Q: What does PET-OMAD-S (machine-learned potential) give for SrZn₂As₂ (P3̄m1, #164)?
A: The bulk modulus is 58 GPa.

Task: estimate the SCAN result for ordered In₀.₅Al₀.₅P (P3m1, #156) ((0001) biaxial strain, ε_∥ = -4.5%, ε_⊥ = 0).
Answer: mean electron mass 0.35 m_e

As measured, Ta3Au (Pm-3n) has a volume of 17.78 Å³/atom (diffraction).
Task: estimate the vdW-DF-cx result for A15 Ta3Au (Pm-3n).
Answer: volume 17.4 Å³/atom

Q: What does PET-OMat-S (machine-learned potential) give for hcp Cd (shear strain of +3% between the [0001] and [112̄0] directions)?
A: The energy relative to the unstrained cell is 0.482 meV/atom and the shear stress is 0.198 GPa.

As measured, unstrained SrGaSiH (P3m1) has a volume of 19.00 Å³/atom (diffraction).
Task: estimate the PBEsol result for SrGaSiH (P3m1, #156) (-1% (0001) biaxial strain).
Answer: volume 17.8 Å³/atom

Q: What does r2SCAN give for AgAl₃ (I4/mmm, #139)?
A: The density of states within about 0.2 eV of the Fermi level is 0.317 states/eV per atom and the mean Fermi velocity is 13.94 10⁵ m/s.

Q: What does PBEsol give for AuGa2 (Fm-3m) (on the lattice of AuAl2)?
A: The density of states within about 0.2 eV of the Fermi level is 0.284 states/eV per atom, the mean Fermi velocity is 11.44 10⁵ m/s, the Drude plasma energy (mean over directions) is 7.664 eV and the resistivity times mean free path, ρλ (mean over directions) is 10.65 10⁻¹⁶ Ω m².

Q: What does PBEsol give for Zn3CdTe4 (P-43m)?
A: The shear modulus (Hill average) is 20.65 GPa, the Young's modulus (Hill average) is 54.23 GPa, the highest zone-centre vibration of the computed cell is 179.6 cm⁻¹, the energy of mixing from CdTe and ZnTe in the F-43m structure is 9.828 meV/atom, the Poisson's ratio (Hill average) is 0.313 and the longitudinal speed of sound in a polycrystal is 3.630 km/s.

Task: estimate the PBE result for Li₃AgBr₄ (Pm3̄m, #221) (remark: doubtful).
Answer: hole mass (harmonic mean over directions) 0.455 m_e

Task: estimate the PBEsol result for W₃Ta₂ (R3̄m, #166).
Answer: density of states within about 0.2 eV of the Fermi level 0.402 states/eV per atom, Drude plasma energy (mean over directions) 6.217 eV, Drude plasma energy (in the basal plane) 6.416 eV, Drude plasma energy (along c) 5.799 eV, resistivity times mean free path, ρλ (mean over directions) 10.75 10⁻¹⁶ Ω m² and resistivity times mean free path, ρλ (in the basal plane) 10.20 10⁻¹⁶ Ω m²

Q: What does r2SCAN give for V₂WCN₂ (P3m1, #156) (remark: without LO-TO splitting)?
A: The top optical phonon is 729 cm-1.

Q: What does r2SCAN give for TiNbCu₂ (P6̄m2, #187)?
A: The density of states within about 0.2 eV of the Fermi level is 0.982 states/eV per atom, the Drude plasma energy (mean over directions) is 4.478 eV, the Drude plasma energy (in the basal plane) is 4.621 eV, the Drude plasma energy (along c) is 4.178 eV, the resistivity times mean free path, ρλ (mean over directions) is 9.687 10⁻¹⁶ Ω m² and the resistivity times mean free path, ρλ (in the basal plane) is 8.725 10⁻¹⁶ Ω m².

Task: estimate the rSCAN result for AlB2-type TaB2 (P6/mmm) (remark: doubtful).
Answer: density of states within about 0.4 eV of the Fermi level 0.302 states/eV per atom

Experiment gives CsBr (Pm-3m) at ambient pressure a band gap of 7.3 eV.
Q: What does GW (G0W0 from PBE) give for CsCl-type CsBr (at 8 gigapascals)?
A: The calculated band gap is 6.08 eV.

When LiCl (Fm-3m) is measured, the band gap is 9.3 eV (NaCl structure).
Q: What does PBE give for rock-salt LiCl (Fm3̄m, #225)?
A: The calculated smallest direct gap is 6.263 eV.

Experimentally, GeO2 (P42/mnm) has a band gap of 4.68 eV (rutile, 10 K, optical absorption).
Q: What does GW (G0W0 from PBE) give for rutile GeO₂?
A: The calculated smallest direct gap is 3.631 eV.

Task: estimate the PBEsol result for sulvanite-type Cu₃VSe₄.
Answer: mean electron mass 1.46 m_e

Task: estimate the WC result for NbCu (I4₁/amd, #141).
Answer: calculated band gap 0.00 eV

Task: estimate the LDA result for Ti3CdC (Pm-3m).
Answer: volume 14.3 Å³/atom

In the lab, CdGa2S4 (I-4) at ambient pressure shows a hole mass of 0.59 m_e (single crystal, 10 K, analysis of measured exciton spectra).
Task: estimate the LDA result for defect chalcopyrite CdGa2S4 (I-4) (at 1.5 GPa).
Answer: hole mass (harmonic mean over directions) 0.392 m_e

Q: What does PET-OMAD-S (machine-learned potential) give for Ga₂AlAs₂Sb (I4̄m2, #119) (remark: without LO-TO splitting)?
A: The top optical phonon is 350 cm-1.

Q: What does r2SCAN give for VN (P6̄m2, #187) (in the TaN lattice) (remark: doubtful)?
A: The density of states within about 0.2 eV of the Fermi level is 0.150 states/eV per atom.

Q: What does PBEsol give for rhombohedral Sb (R3̄m, #166) ((101̄0) biaxial strain, ε_∥ = +2%, ε_⊥ = 0)?
A: The resistivity times mean free path, ρλ (mean over directions) is 76.76 10⁻¹⁶ Ω m², the energy relative to the unstrained cell is 7.087 meV/atom and the mean in-plane stress, positive in tension is 1.836 GPa.

Q: What does r2SCAN give for α-GeTe (R3m, #160) (+1.6% (0001) biaxial strain)?
A: The calculated smallest direct gap is 0.817 eV.